Calculations on L12 YIn₃ with PET-OMAD-S (machine-learned potential) (remark: without LO-TO splitting) yield a highest-frequency Γ mode without LO–TO splitting of 163 cm^-1.
With DFT-HSE06, we obtain for trigonal ordered In₀.₂₅Ga₀.₂₅Sc₀.₅N (P3m1) (lattice fixed to that of InGaAl₂N₄) a calculated band gap of 2.90 eV.
With DFT (LDA), we obtain for Mn2PtNi5 (P4/mmm) a magnetization M of 1.14 μ_B/atom.
With DFT-PBE, we obtain for monoclinic niobium titanium vanadium oxide Nb₂TiVO₈ (Cm) an average DOS within approximately ±0.4 eV of the Fermi level of 0.396 states/eV per atom, a spin polarization near the Fermi level of 52.41 % and a highest spin moment of any atom of 1.684 μB.
Calculations on rhombohedral thallium bismuth sulfide TlBiS₂ (R-3m) (-2.4% uniaxial strain parallel to [11-20]) with PET-OMat-S (machine-learned potential) yield a lowest q = 0 optical phonon frequency ν_opt (minus sign if imaginary) of 33.04 cm^-1.
With DFT-PBEsol, we obtain for rock salt GaN a mean atomic volume of 9.4 A^3/atom. As measured, GaN (P63mc) has a volume of 11.52 Å³/atom (diffraction).
Calculations on B1 NaBr with LAK yield an average electron effective mass of 0.33 m₀.
With DFT-PBE, we obtain for tetragonal rutile SnO₂ (under biaxial strain of +1.5% in the (001) plane, other dimensions fixed) a lowest q = 0 optical phonon frequency ν_opt (minus sign if imaginary) of 124.5 cm^-1.